Calculated properties

Within r²SCANh+SOC, barium triselenide (space group Pc) (remark: doubtful: it relaxed to a cell whose proportions differ from the given one's by over 8%) is found to have a mean atomic volume of 32.6 Å3/atom. As measured, BaSe3 (P-421m) has a volume of 28.15 Å³/atom (diffraction). MgInCl$_3$ (space group Pm$\bar{3}$m) was studied in DFT-PBEsol, where its mean atomic volume equals 23.8 Å3/atom. stannite copper cadmium tin sulfide (1.5 GPa) was studied in DFT-r2SCAN, where its calculated bandgap energy equals 0.33 eV. In the lab, Cu2CdSnS4 (tetragonal, I-42m) at ambient pressure shows a band gap of 1.39 eV. Sr2Al3Sn (space group R-3m) was studied in DFT-r2SCAN, where its mean atomic volume equals 24.7 Å3/atom. Hg$_3$STe$_2$ (space group Cc) was studied in DFT (LDA), where its highest phonon frequency at q = 0 for the cell used in the calculation equals 261.1 cm⁻¹. Within DFT-HSE06, Ga3AlSbN3 (space group Pm) is found to have a heat of formation of -0.30 eV per atom. Within DFT-r2SCAN, Ba3SrGa4Si4 (space group P-6m2) (-0.75% uniaxial strain along [0001]) is found to have a mean atomic volume of 25.9 Å3/atom. Ga$_3$NAs$_2$ (space group P3m1) was studied in DFT-HSE06, where its calculated bandgap energy equals 0.00 eV.